As measured, unstrained GeO2 (P42/mnm) has a volume of 9.23 Å³/atom (diffraction). Within MS-B86bl, α-PbO2-type germanium oxide (Pbcn, orthorhombic) (biaxial ε∥ = -3%, (010) plane) is found to have an atomic volume of 9 A^3/atom.
K₂CdTiO₄ (I4̄, tetragonal) was studied in MACE-MPA-0+D3(BJ) (machine-learned potential), where its atomic volume equals 18 A^3/atom.
Within GGA-PBEsol, TiMo₅ (Cmmm, orthorhombic) is found to have an atomic volume of 15 A^3/atom.
Measurements on unstrained NbSe2 (P63/mmc) find a volume of 21.44 Å³/atom (diffraction). 2H-niobium diselenide (P6₃/mmc, hexagonal) (uniaxial strain ∥ [112̄0]: +1%) was studied in HSE06+D3(BJ), where its atomic volume equals 21 A^3/atom.
In experiments on TiAg (P4/mmm), the volume is 17.17 Å³/atom (diffraction). Within MACE-MPA-0 (machine-learned potential), TiAg (Pm3̄m, cubic) is found to have an atomic volume of 18 A^3/atom.
La₃Mg₄Lu (P4/mmm, tetragonal) was studied in r²SCAN+D4, where its atomic volume equals 30 A^3/atom.
Experimentally, unstrained In2Ge2O7 (C2/m) has a volume of 12.54 Å³/atom (diffraction). thortveitite-type indium germanate (biaxial ε∥ = -1.2%, (100) plane) was studied in HSE, where its atomic volume equals 13 A^3/atom.
Hg2Zn3Se4Te (R3m) (at 6 GPa) was studied in GGA-PBEsol, where its atomic volume equals 24 A^3/atom.
ordered BaAl₁.₅Ga₀.₅Se₄ (Pm, monoclinic) was studied in N12, where its atomic volume equals 28 A^3/atom.
Within r²SCAN, Ta₂V₃W (R3̄m, rhombohedral) (biaxial ε∥ = +2%, (112̄0) plane) is found to have an atomic volume of 16 A^3/atom.
When BaNb2O6 (P21/c) is measured, the volume is 13.86 Å³/atom (diffraction). barium metaniobate (Pmma, orthorhombic) was studied in r²SCAN, where its atomic volume equals 14 A^3/atom.
Within SevenNet-l3i5+D3(BJ) (machine-learned potential), ordered SnS₀.₅Se₁.₅ (Cm, monoclinic) (Cm ordering, 50% unlike pairs) is found to have an atomic volume of 31 A^3/atom.
CrB-type LaGa was studied in MACE-MPA-0 (machine-learned potential), where its atomic volume equals 28 A^3/atom.
Within vdW-DF2, Mg2Ta2O7 (Fd-3m) is found to have an atomic volume of 13 A^3/atom.
Within WC, ordered In₀.₇₅Ga₀.₂₅Te₀.₅S₀.₅ (F222, orthorhombic) (at a pressure of 1.5 GPa) (remark: doubtful: the k-mesh, or the interpolation on it, may be too coarse) is found to have an atomic volume of 26 A^3/atom.
Experiment gives Co2B (I4/mcm) at ambient pressure a volume of 8.85 Å³/atom (diffraction). dicobalt boride (I4/mcm, tetragonal) (at a pressure of 2.5 GPa) was studied in MACE-MPA-0 (machine-learned potential), where its atomic volume equals 9 A^3/atom.